Calculated properties

rhombohedral CsRbH2 (space group #160) was studied in PBEsol+D4 (remark: without LO-TO splitting), where its maximum zone-center phonon frequency (no LO-TO splitting) equals 754 cm^-1.
Within HSE06 hybrid DFT, tetragonal AgCuZnSiSe4 (space group #82) (-0.5% isotropic strain within the (100) plane) is found to have a lowest zone-center optical phonon frequency (negative if imaginary) of 50.87 cm^-1.
rhombohedral Zr2AuC (space group #166) was studied in SOGGA, where its formation enthalpy equals -0.70 eV/atom.
Within DFT (PBEsol), monoclinic BeCd3S2Te2 (space group #8) is found to have a calculated Eg^dir of 0.744 eV.
Within DFT-LDA, orthorhombic Zn2GaNO2 (space group #36) is found to have a calculated Eg^dir of 1.114 eV.
NbNi8 (space group I4/mmm) was studied in r2SCAN meta-GGA, where its formation enthalpy equals -0.10 eV/atom.
trigonal GeRu2O6 (space group #162) was studied in DFT (PBEsol), where its magnetic moment per atom equals 0.19 μB/atom.
Within DFT (PBEsol), trigonal TaCrC (space group #156) (+0.75% isotropic strain within the (11-20) plane) is found to have an electronic DOS in a window of about ±0.2 eV centered on the Fermi energy of 0.442 states/eV per atom, a mean carrier speed at the Fermi energy of 3.908 10⁵ m/s, an elastic strain energy of 2.273 meV atom⁻¹ and a mean in-plane stress σ∥ (positive = tensile) of 4.080 GPa.
Within PET-OMAD-S (machine-learned potential), Ga3Al2P4Sb (space group R3m) is found to have an elastic stiffness constant C44 of 33.16 GPa, a Poisson's ratio (Voigt–Reuss–Hill average) of 0.282, an empirical-model Hv of 5.562 GPa, a longitudinal sound speed in the polycrystalline material of 5.582 km s⁻¹, a transverse wave speed cT in a polycrystalline solid of 3.077 km s⁻¹ and a θD^el of 365.9 K.
Within SevenNet-0 (machine-learned potential), Ag6CuNiIn4 (space group Cm) is found to have a transverse wave speed cT in a polycrystalline solid of 1.270 km s⁻¹ and a θD^el of 162.7 K.
trigonal SnSe (space group #156) (ε_biax = +2.4% in the (0001) plane, all other strains zero) was studied in DFT-LDA (remark: doubtful: it relaxed to a cell whose proportions differ from the given one's by over 8%), where its lowest zone-center optical phonon frequency (negative if imaginary) equals 134.2 cm^-1.
Within DFT-LDA, tetragonal HfZrIn (space group #129) (-2.4% isotropic strain within the (110) plane) is found to have an electronic DOS in a window of about ±0.2 eV centered on the Fermi energy of 0.895 states/eV per atom.
Within HSE12s, orthorhombic BaMgAu2Sn (space group #22) is found to have a volume of 25.8 Å^3/atom.
tetragonal Nb2Se (space group #129) was studied in rVV10, where its volume equals 19.8 Å^3/atom. In experiments on Nb2Se (C2/m), the volume is 18.51 Å³/atom (diffraction).
Within MACE-MPA-0 (machine-learned potential), cubic LiScCuAl (space group #216) is found to have a lowest zone-center optical phonon frequency (negative if imaginary) of 167.3 cm^-1.
Within HSE06 hybrid DFT, AgInSe2 (space group R-3m) (-0.75% biaxial strain in the (11-20) plane) is found to have an elastic strain energy of 0.835 meV atom⁻¹ and a mean in-plane stress σ∥ (positive = tensile) of -0.783 GPa.
trigonal CaBi2O6 (space group #162) was studied in r2SCAN+rVV10, where its calculated energy gap equals 1.70 eV.
Within MACE-MPA-0+D3(BJ) (machine-learned potential), monoclinic IrRh2P3I5Cl (space group #8) is found to have a formation enthalpy of -0.56 eV/atom.
orthorhombic InSbS3 (space group #36) (under uniaxial strain of -2.4% in the [010] direction) was studied in r2SCAN+D3(BJ), where its lattice parameter along the a axis equals 3.803 Å, its b lattice parameter equals 18.56 Å, its unit-cell edge length c equals 6.587 Å, its volumetric mass density equals 4.753 g/cm3, its mean nearest-neighbour (NN) spacing equals 2.584 Å and its minimum first-shell coordination distance d_min of S equals 2.546 Å.
L12 Pt3Cu was studied in r2SCAN meta-GGA, where its dimensionless electron–phonon coupling λel-ph equals 0.332 and its electronic mean free path at T = 300 K equals 10.51 nm.
Mg2HgZn2Te5 (space group R3m) was studied in HSE06 hybrid DFT, where its calculated energy gap equals 1.48 eV.
tetragonal MnAu2 (space group #139) (in the TiAu2 lattice) was studied in HISS, where its magnetic moment per atom equals 1.48 μB/atom. Experimentally, unstrained MnAu2 (tetragonal, I4/mmm) has a saturation moment per atom of 1.16 μB (in a saturating field, field-induced ferromagnetic state, extrapolated to infinite field and 0 K, magnetization).
orthorhombic BaZnTe2O7 (space group #40) (-2% isotropic strain within the (001) plane) was studied in DFT (PBEsol), where its elastic strain energy equals 7.041 meV atom⁻¹ and its mean in-plane stress σ∥ (positive = tensile) equals -4.107 GPa.
Within HISS+SOC, BaMgOPo (space group P63mc) (+3% biaxial strain in the (0001) plane) is found to have a calculated Eg^dir of 2.172 eV, an elastic strain energy of 13.22 meV atom⁻¹ and a mean in-plane stress σ∥ (positive = tensile) of 2.396 GPa.